{"formula": "WTiO5", "sg": "I4mm", "xc": "PBEsol", "theoretical minimum direct band gap [eV]": 0.598}
{"formula": "CaMg2N2", "sg": "P-3m1", "expt.": "band gap = 3.25 eV (powder, optical reflectance)", "xc": "PBEsol", "theoretical minimum direct band gap [eV]": 2.129}
{"formula": "BaCaZr2O6", "sg": "Amm2", "xc": "r2SCAN", "theoretical minimum direct band gap [eV]": 4.303}
{"formula": "ordered ZnGa1.5Al0.5O4", "sg": "R-3m", "case": "(0001) in-plane biaxial strain of +1.5%, no out-of-plane cell relaxation", "xc": "PBEsol", "theoretical minimum direct band gap [eV]": 2.640}